DFT results

Ti4CN3 (Cmmm); LDA (VWN); calculated band-gap energy: 0.00 eV
In2ClI (Amm2); HSE06@PBE; calculated band-gap energy: 1.39 eV
Hf2SnSrO6 (P4/mmm); HSE06@PBE; calculated band-gap energy: 4.16 eV
6H-ZnSe, uniaxial [1-100] strain of +1.5%; WC; calculated band-gap energy: 1.16 eV; vs experiment: unstrained ZnSe (phase not stated): band gap = 2.7 eV (300 K, direct; zincblende and wurtzite not distinguished)
Al4PAs3 (P-43m); HSE06@PBE; calculated band-gap energy: 2.00 eV
Hf2TiS6 (P-3m1); r2SCAN+rVV10; calculated band-gap energy: 0.49 eV
ZnHgS2 (Cm), uniaxial [010] strain of -3%; HSE06@PBE; calculated band-gap energy: 1.36 eV
MgZnO2 (Cm); DFT-PBE; calculated band-gap energy: 1.75 eV; vs experiment: Mg0.5Zn0.5O (alloy): band gap = 4.5 eV (film)
Cd3F2Br2Cl2 (Fmmm); LAK; calculated band-gap energy: 3.01 eV
PbSrAsBr (Pmm2); PBE0@PBE; calculated band-gap energy: 1.48 eV
Mo2W2S3Se5 (P3m1); GFN1-xTB (tight binding); calculated band-gap energy: 0.73 eV
Ta2O5 (Pmmn), +0.75% biaxial strain in the (001) plane; DFT-PBEsol; calculated band-gap energy: 2.09 eV; vs experiment: unstrained Ta2O5 (Amm2): band gap = 4.0 eV (powder, diffuse reflectance)